Calculated properties

We ran r2SCAN meta-GGA on the (010) facet of LaYB₂O₆ (P1̄, #2) and found that its ionization energy is 5.31 eV.
When the (101̄4) facet of CuNO₃ (R3̄c, #167) is calculated with r2SCAN meta-GGA, the ionization energy is 5.09 eV.
We ran r2SCAN+rVV10 on the (100) surface of pyrite-type PtSb2 (Pa-3) and found that its ionization energy is 4.83 eV.
When the (102) surface of MgAl2GeAs4 (I-42m) is calculated with r2SCAN meta-GGA, the ionization energy is 5.45 eV.
We ran r2SCAN meta-GGA on the (010) facet of AlTeAt (Pnma, #62) and found that its ionization energy is 5.50 eV.
We ran r2SCAN+rVV10 on the (102) surface of BaHgTe2 (P21/c) and found that its ionization energy is 5.02 eV.
We ran r2SCAN+rVV10 on the (100) surface of Y4PoTe5 (Fdd2) and found that its ionization energy is 5.11 eV.
We ran r2SCAN meta-GGA on the (001) surface of SrZnF4 (I41/a) and found that its ionization energy is 8.30 eV.
When the (0001) facet of RbIn₃Ga₂O₈ (R3̄m, #166) is calculated with r2SCAN meta-GGA, the ionization energy is 1.16 eV.
We ran r2SCAN meta-GGA on the (010) facet of Bi₂TeO₆ (P2₁2₁2₁, #19) and found that its ionization energy is 5.83 eV.
When the (0001) facet of ordered Ge₀.₅Si₀.₅ (P6̄m2, #187) is calculated with r2SCAN+rVV10, the ionization energy is 4.66 eV.
When the (301̄) facet of Ca₃Y₂GeS₄ (C2/m, #12) is calculated with r2SCAN meta-GGA, the ionization energy is 3.11 eV.
Experimentally, MoS2 (2H monolayer, P63/mmc) has an ionisation energy of 6.02 eV (monolayer, UPS). We ran r2SCAN+D4 on the (0001) facet of 2H-MoS₂ (P6₃/mmc, #194) and found that its ionization energy is 5.68 eV.
We ran r2SCAN+rVV10 on the (100) facet of CaPbS₂ (I4₁/amd, #141) and found that its ionization energy is 4.61 eV.
We ran r2SCAN meta-GGA on the (21̄1̄2) facet of Ca₆Sc₂O₉ (P3̄1m, #162) and found that its ionization energy is 4.46 eV.
When the (101) facet of Ta₂O₅ (C2/c, #15) is calculated with r2SCAN meta-GGA, the ionization energy is 9.18 eV.
We ran r2SCAN+rVV10 on the (112̄0) facet of LiAlZr₆I₁₂ (R3̄, #148) and found that its ionization energy is 3.63 eV.
When the (0001) facet of Rb₂MgZn₂Si₂H₁₂ (R3̄m, #166) is calculated with r2SCAN meta-GGA, the ionization energy is 6.22 eV.
We ran r2SCAN+rVV10 on the (110) facet of LiNO₃ (P4₃32, #212) and found that its ionization energy is 7.02 eV.
When the (001) facet of Sr₄AcAsSe₄ (P4/nmm, #129) is calculated with r2SCAN+rVV10, the ionization energy is 3.52 eV.
When the (0001) surface of MoTeSe (P-3m1) is calculated with r2SCAN+D4, the ionization energy is 5.67 eV.
When the (0001) surface of Pb2MgCl6 (P-3) is calculated with r2SCAN+rVV10, the ionization energy is 7.38 eV.
When the (010) facet of Be₂BPN₄ (Pc, #7) is calculated with r2SCAN meta-GGA, the ionization energy is 6.65 eV.
We ran r2SCAN meta-GGA on the (001) surface of Ba4V2O8Te (C2/m) and found that its ionization energy is 5.99 eV.